DFT results

sodium cadmium germanide Na2CdGe (F-43m)
functional: LDA
atomic volume: 19.9 A^3/atom

LiAuGa2 intermetallic (Fm-3m)
functional: LDA
elastic modulus C44: 41.85 GPa
Poisson's ratio (Voigt–Reuss–Hill average): 0.421

Ag2Cu3InSn2 (Pm)
functional: r2SCAN
unit-cell parameter a: 5.356 Å
b lattice parameter: 4.192 Å
lattice parameter c: 6.464 Å
density: 8.751 g/cm³
average nearest-neighbor distance ⟨dNN⟩: 2.649 Å
cell angle beta (conventional cell): 97.40 deg

HgCaOS (P6_3mc), +0.8% biaxial strain in the (0001) plane
functional: mBJ
computed energy gap: 2.08 eV

scandium indium nitride Sc4InN5 (R-3m)
functional: r2SCAN
heat of formation: -1.73 eV atom⁻¹

Al6P5As (Pmm2), on the lattice of Ga6P5As
functional: HSE06@PBE
computed lowest direct bandgap: 2.142 eV

indium gallium aluminum oxide InGa2AlO6 (R3), -4.5% biaxial strain in the (0001) plane
functional: PBEsol
εzz (z normal to the (0001) plane): 3.670 %

Pd2GeSi (P2_1/m), +2.25% uniaxial strain along [010]
functional: LAK
computed energy gap: 0.00 eV

ZnCu2GeTe4 (I-42m)
functional: r2SCAN
min. optical phonon freq. at Γ (imag. as negative): 55.30 1/cm

Na4TeO5 (P-1), +2.4% biaxial strain in the (001) plane
functional: PBEsol
maximum first-shell bond length around oxygen: 2.086 Å
εzz (z normal to the (001) plane): -1.028 %

SiGe7 (Pmm2)
functional: GFN1-xTB (tight binding)
min. optical phonon freq. at Γ (imag. as negative): 62.07 1/cm

C3Si (P3m1), +2.4% shear strain between [0001] and [1-100]
functional: GW (G₀W₀@PBE)
computed lowest direct bandgap: 4.527 eV

indium oxide In2O (Pn-3m)
functional: CHGNet 0.3.0 (machine-learned potential)
vL (polycrystal): 2.841 km s⁻¹
shear sound speed (polycrystalline): 0.611 km s⁻¹
Debye temperature ΘD from the average sound velocity: 73.36 K

AgPd2Sn intermetallic (F-43m)
functional: PBEsol
N(E) within ~0.2 eV of EF: 0.415 states/eV per atom
average Fermi velocity: 8.826 10⁵ m/s

MgZnO2 (Pmn21)
functional: GW (G₀W₀@PBE)
computed lowest direct bandgap: 3.329 eV
experiment: MgZnO2 (alloy, P63mc): band gap 4.5 eV (film)

Ru4GeSi3 (R3)
functional: PET-OMAD-S (machine-learned potential)
min. optical phonon freq. at Γ (imag. as negative): 133.1 1/cm

Li2SbNbO6 (R3)
functional: PBEsol
atomic volume: 10.4 A^3/atom

GeSi2 (C2/m)
functional: PBEsol
remark: without LO-TO splitting
highest optical phonon frequency at Γ: 500 1/cm

iridium platinum nickel silicide Ir2PtNiSi4 (Pm)
functional: optB88-vdW
N(E) within ~0.2 eV of EF: 0.199 states/eV per atom

zinc-blende FeN (F-43m), -2.4% biaxial strain in the (001) plane
functional: PBE
atomic volume: 9.5 A^3/atom
experiment: unstrained FeN (F-43m): volume 9.99 Å³/atom (diffraction)

B2 MgTl (Pm-3m), +0.75% biaxial strain in the (001) plane
functional: PET-MAD-S 1.6 (machine-learned potential)
E(ε) − E(0): 0.187 meV atom⁻¹
average in-plane stress (tensile positive): 0.149 GPa

SbAlAs2 (P3m1)
functional: PBEsol
density: 4.754 g/cm³
average nearest-neighbor distance ⟨dNN⟩: 2.654 Å
unit-cell parameter a: 4.610 Å
lattice parameter c: 5.666 Å
Sb-site bond length averaged over the 4 nearest neighbours: 2.667 Å

Cd2SeTe (R3m)
functional: r2SCAN
min. optical phonon freq. at Γ (imag. as negative): 30.84 1/cm

Pb2HfZrO6 (R3m)
functional: SevenNet-l3i5+D3(BJ) (machine-learned potential)
remark: without LO-TO splitting
highest optical phonon frequency at Γ: 793 1/cm